{"formula": "ordered Si₀.₅Ge₀.₅", "sg": "P3m1", "case": "+1% (101̄0) biaxial strain", "xc": "r²SCAN", "average volume per atom [Å³/atom]": 21.7}
{"formula": "α-LiAlO₂", "xc": "LDA", "unit cell dimension a [angstrom]": 2.779, "lattice parameter c [angstrom]": 13.97, "ρ_calc [g/cm³]": 3.516, "average distance from each atom to its closest neighbor [angstrom]": 1.942, "shortest Li nearest-neighbour distance [angstrom]": 2.073, "longest center-to-vertex distance in the Li coordination polyhedron [angstrom]": 2.073, "measured": "a = 2.8, c = 14.216 Å (α), density = 3.401 g/cm³ (α)"}
{"formula": "Sb₂Te₃", "sg": "R3̄m", "case": "+1.5% [112̄0] uniaxial strain", "xc": "PBE+D3(BJ)", "remark": "without LO-TO splitting", "top zone-centre optical mode [cm-1]": 166, "measured": "unstrained Sb2Te3 (rhombohedral, R-3m): highest zone-centre phonon = 165 cm⁻¹ (Raman spectroscopy)"}
{"formula": "NbMoCN", "sg": "P3m1", "xc": "rSCAN", "density of electronic states g(E) within roughly 0.2 eV on either side of the Fermi level [states/eV per atom]": 0.296, "⟨v_F⟩ [10⁵ m/s]": 3.393}
{"formula": "ordered Hf₀.₂₅Zr₀.₇₅O₂", "sg": "Pmm2", "case": "-2% (001) biaxial strain", "xc": "MACE-MPA-0+D3(BJ) (machine-learned potential)", "average volume per atom [Å³/atom]": 11.1}
{"formula": "ZrWMo", "sg": "Imma", "case": "+0.5% (001) biaxial strain", "xc": "PBEsol", "average volume per atom [Å³/atom]": 18.0}
{"formula": "BaAl₂PbO₆", "sg": "P4/mmm", "case": "P = 1.5 GPa", "xc": "r²SCAN", "calculated VBM–CBM gap [eV]": 0.00}
{"formula": "Sr₂SnRuO₆", "sg": "I4/m", "xc": "SevenNet-l3i5 (machine-learned potential)", "formation energy from the elements [eV atom⁻¹]": -1.95}
{"formula": "TiTaW₂N₄", "sg": "P2/m", "case": "P = 2.5 GPa", "xc": "r²SCAN", "density of electronic states g(E) within roughly 0.2 eV on either side of the Fermi level [states/eV per atom]": 0.509}
{"formula": "Li₂AgBi", "sg": "Cmcm", "xc": "MACE-MPA-0 (machine-learned potential)", "shear modulus (VRH average) [GPa]": 14.68, "polycrystalline Young's modulus (Hill) [GPa]": 37.75, "Poisson's ratio (Hill)": 0.286, "longitudinal sound speed in the polycrystalline material [km s⁻¹]": 2.783, "S-wave velocity of the polycrystalline material [km s⁻¹]": 1.523, "θ_D from the mean sound velocity [K]": 181.3}
{"formula": "ordered Hf₀.₂Zr₀.₈O₂", "sg": "R3̄m", "xc": "PBE", "unit cell dimension a [angstrom]": 3.613, "lattice parameter c [angstrom]": 44.26, "ρ_calc [g/cm³]": 7.004, "average distance from each atom to its closest neighbor [angstrom]": 2.209}
{"formula": "ordered Hf₁.₅Zr₁.₅N₂O₃", "sg": "Cm", "case": "+1% [010] uniaxial strain", "xc": "PBE", "remark": "doubtful", "electron effective mass m* [m_e]": 0.94}